Simulation summary

SnKSb (No. 186); r2SCAN meta-GGA; shear modulus (Hill average) 15.01 GPa; Young's modulus (Hill average) 37.27 GPa; elastic constant C11 49.69 GPa; elastic constant C12 15.71 GPa; elastic constant C13 13.99 GPa
InAl2As3 (P3m1); DFT (PBEsol); shear modulus (Hill average) 34.34 GPa; Young's modulus (Hill average) 87.79 GPa; elastic constant C11 118.1 GPa; elastic constant C12 42.89 GPa; elastic constant C13 35.97 GPa
AlScInN3 (C2/c), C2 order with 71% unlike pairs; PET-OMat-S (machine-learned potential); shear modulus (Hill average) 119.4 GPa; Young's modulus (Hill average) 298.0 GPa; highest zone-centre vibration of the computed cell 638.0 cm⁻¹; energy relative to the Imm2 order -5.405 meV/atom
In₃NPAs (No. 156); PET-MAD-S 1.6 (machine-learned potential); shear modulus (Hill average) 30.78 GPa; Young's modulus (Hill average) 81.19 GPa; elastic constant C11 119.0 GPa; elastic constant C12 51.58 GPa; elastic constant C13 46.37 GPa; elastic constant C33 148.7 GPa
LaNaPI (No. 123); DFT (PBE); shear modulus (Hill average) 23.49 GPa; Young's modulus (Hill average) 59.07 GPa; elastic constant C11 94.78 GPa; elastic constant C12 43.44 GPa; elastic constant C13 10.97 GPa
AlGaIn₂O₆ (No. 187); MACE-MPA-0+D3(BJ) (machine-learned potential); shear modulus (Hill average) 78.78 GPa; Young's modulus (Hill average) 205.6 GPa; elastic constant C11 262.9 GPa; elastic constant C12 144.2 GPa; elastic constant C13 120.7 GPa; elastic constant C33 283.7 GPa
gamma-CuI (F-43m); PBEsol+D3(BJ) (remark: doubtful); shear modulus (Hill average) 16.24 GPa; Young's modulus (Hill average) 45.37 GPa; elastic constant C11 85.71 GPa; elastic constant C12 67.43 GPa; elastic constant C44 23.85 GPa; Poisson's ratio (Hill average) 0.397; vs lab value: C11 = 45.1 GPa (sphalerite), C12 = 30.7 GPa (sphalerite), C44 = 18.2 GPa (sphalerite)
hexagonal diamond Si (No. 194); modified Tersoff (force field); shear modulus (Hill average) 68.91 GPa; Young's modulus (Hill average) 168.3 GPa; energy relative to the diamond structure 0.000 meV/atom; Poisson's ratio (Hill average) 0.221; Vickers hardness (empirical estimate) 10.41 GPa; longitudinal speed of sound in a polycrystal 9.098 km/s; vs lab value: Si (Fd-3m): shear modulus = 64 GPa (300 K), Young's modulus = 162 GPa, Vickers hardness = 12 GPa; Si (diamond structure, Fd-3m): longitudinal speed of sound = 8433 m/s; Si (phase not stated): Poisson's ratio = 0.22 (isotropic average)
AlGa₂InSb₄ (No. 160); DFT-LDA (remark: doubtful); shear modulus (Hill average) 28.59 GPa; Young's modulus (Hill average) 72.39 GPa; elastic constant C11 92.57 GPa; elastic constant C12 34.30 GPa; elastic constant C13 26.75 GPa; elastic constant C33 103.2 GPa
Si₃C₂Ge (No. 156); PET-OMat-S (machine-learned potential); shear modulus (Hill average) 53.19 GPa; Young's modulus (Hill average) 140.9 GPa; elastic constant C11 210.2 GPa; elastic constant C12 75.94 GPa; elastic constant C13 101.1 GPa; elastic constant C33 231.9 GPa
Zr₂SrPbO₆ (No. 8); MACE-MPA-0 (machine-learned potential); shear modulus (Hill average) 50.25 GPa; Young's modulus (Hill average) 133.0 GPa; energy relative to the Amm2 structure -3.90 meV/atom
LaSi₂NbO₈ (No. 119); DFT (PBE); shear modulus (Hill average) 61.78 GPa; Young's modulus (Hill average) 165.1 GPa; elastic constant C11 298.6 GPa; elastic constant C12 46.59 GPa; elastic constant C13 114.8 GPa
PbSn₂Si (No. 160); SevenNet-l3i5 (machine-learned potential); shear modulus (Hill average) 12.03 GPa; Young's modulus (Hill average) 32.91 GPa; elastic constant C11 56.81 GPa; elastic constant C12 33.03 GPa; elastic constant C13 32.31 GPa; elastic constant C33 64.25 GPa
HfSiC₂ (No. 160); PET-MAD-S 1.6 (machine-learned potential); shear modulus (Hill average) 62.65 GPa; Young's modulus (Hill average) 166.0 GPa; elastic constant C11 277.7 GPa; elastic constant C12 84.08 GPa; elastic constant C13 92.21 GPa; elastic constant C33 334.8 GPa
PbSi7 (Pm); r2SCAN meta-GGA; shear modulus (Hill average) 52.39 GPa; Young's modulus (Hill average) 129.5 GPa; Poisson's ratio (Hill average) 0.235; longitudinal speed of sound in a polycrystal 6.321 km/s; transverse speed of sound in a polycrystal 3.718 km/s; elastic Debye temperature 437.1 K
NbLiCl₆ (No. 148); SevenNet-l3i5 (machine-learned potential); shear modulus (Hill average) 7.23 GPa; Young's modulus (Hill average) 17.35 GPa; elastic constant C11 16.17 GPa; elastic constant C12 1.93 GPa; elastic constant C13 7.13 GPa; elastic constant C33 28.86 GPa